r²SCAN run on Mg1 Pd2 Si2 Sr1 (space group P3̄m1, no. 164) finished: formation energy = -0.70 eV per atom
GGA-PBEsol run on Ca2Cu3Ga (space group R-3m) finished: formation energy = -0.21 eV per atom
PBEsol+U run on ordered CuIn₀.₅Ga₀.₅O₂ (space group R3̄m, no. 166), superlattice with a 2 + 2 repeat finished: electron effective mass = 0.34 electron masses
GGA-PBEsol run on ScInNb2O8 (space group P21), 2 + 2 superlattice finished: electron effective mass = 1.26 electron masses
HSE run on Li3AgH4S4 (space group P2) finished: hole mass (harmonic mean over directions) = 0.988 m_e
N12 run on Ga1 Nb1 O6 Sr2 (space group Fm3̄m, no. 225) finished: electron effective mass = 1.28 electron masses
CAM-B3LYP run on Be1 Cd2 S1 Se2 (space group Imm2, no. 44) finished: calculated band gap = 4.78 eV
r²SCAN run on ordered BaMg₂Zn₀.₅Cd₀.₅Au (space group P4mm, no. 99), superlattice with a 2 + 2 repeat finished: formation energy = -0.42 eV per atom
GGA-PBEsol run on CsRbKCu3AsP (space group R3m), 2 + 2 superlattice finished: formation energy = -0.24 eV per atom
GGA-PBEsol run on Nb1 Ni1 Pd1 (space group Pmmn, no. 59), superlattice with a 2 + 2 repeat finished: volume = 14.0 Å³ per atom
SCAN run on ordered CaSi₀.₅Ge₀.₅O₃ (space group R3̄m, no. 166), superlattice with a 2 + 2 repeat finished: hole mass (harmonic mean over directions) = 0.916 m_e
PET-OMat-S (machine-learned potential) run on Ni3GeTe2, sheet (remark: doubtful: it includes the strain energy of another functional's geometry) finished: formation energy = -0.26 eV per atom
r²SCAN run on BaAg2SbAs (space group P4/mmm), 2 + 2 superlattice finished: volume = 25.7 Å³ per atom
DFT-LDA run on ordered GeS₀.₂₅Se₀.₇₅ (space group Pm, no. 6) (remark: doubtful) finished: electron effective mass = 0.25 electron masses
DFT-LDA run on ordered AlSb₀.₅As₀.₅ (space group Cmmm, no. 65), superlattice with a 1 + 1 repeat finished: formation energy = -0.24 eV per atom
SevenNet-0 (machine-learned potential) run on Cu4 La1 Mg2 Sm1 (space group P3̄m1, no. 164), superlattice with a 2 + 2 repeat finished: shear modulus (Hill average) = 23.74 GPa, Young's modulus (Hill average) = 63.32 GPa, Poisson's ratio (Hill average) = 0.334, longitudinal speed of sound in a polycrystal = 3.938 km/s, transverse speed of sound in a polycrystal = 1.968 km/s, elastic Debye temperature = 242.0 K
EAM (force field) run on Co1 W4 (space group I4/m, no. 87) finished: volume = 15.3 Å³ per atom
r²SCAN run on ordered Hf₀.₅Ti₀.₅In₀.₅Al₀.₂₅Ga₀.₂₅ (space group Pmm2, no. 25), superlattice with a 2 + 2 repeat finished: calculated band gap = 0.00 eV
r²SCAN run on Ag1 Co6 Ir1 Nb2 Ta2 (space group R3m, no. 160), superlattice with a 1 + 1 repeat finished: calculated band gap = 0.00 eV
r²SCAN run on C1 Y5 (space group R3̄m, no. 166) finished: volume = 28.4 Å³ per atom
r²SCAN run on Bi2 Ge1 Hf6 (space group P6̄, no. 174) finished: density = 13.13 g/cm³, mean distance to the nearest neighbour = 2.820 Å, lattice constant a = 7.796 Å, lattice constant c = 3.751 Å, mean distance from Hf to its 8 nearest neighbours = 3.036 Å
BLYP run on PtIn2 (space group Fm-3m) (remark: doubtful: it includes the strain energy of another functional's geometry) finished: formation energy = -0.38 eV per atom
GGA-PBEsol run on Ag1 Cu2 Pt1 (space group P2/c, no. 13), superlattice with a 2 + 2 repeat finished: formation energy = 0.01 eV per atom
vdW-DF2 run on Ba1 Pb2 (space group P3̄m1, no. 164) finished: bulk modulus = 25 GPa
r²SCAN run on NiAs-type MgTe finished: volume = 26.3 Å³ per atom; vs measured: MgTe (P63mc): volume 33.00 Å³/atom (diffraction)
vdW-DF2 run on Co2 Fe1 Ga2 Ir2 Zn1 (space group P4/mmm, no. 123), superlattice with a 2 + 2 repeat finished: calculated band gap = 0.00 eV
GGA-PBEsol run on Hf3Zr3Ge2N (space group P-31m), 2 + 2 superlattice finished: volume = 19.5 Å³ per atom
HSE06+D3(BJ) run on Mn1 S2 (space group P6₃/mmc, no. 194) finished: calculated band gap = 0.00 eV; vs measured: Mn1 S2 (Pa-3): band gap 2.0 eV (approximate value quoted from Zhou et al.)
HSE06+D3 run on BSe, sheet, two layers, turned 180°, Se over B finished: electron affinity = 2.78 eV
r²SCAN run on ordered Hf₀.₅Ti₀.₅Pd₃ (space group P4/mmm, no. 123), superlattice with a 1 + 1 repeat finished: formation energy = -0.77 eV per atom
r²SCAN run on Ni3 Pt1 (space group I4/mmm, no. 139) finished: formation energy = -0.09 eV per atom
SevenNet-0 (machine-learned potential) run on Mo1 O2 Y2 (space group I4/mmm, no. 139) finished: bulk modulus = 64 GPa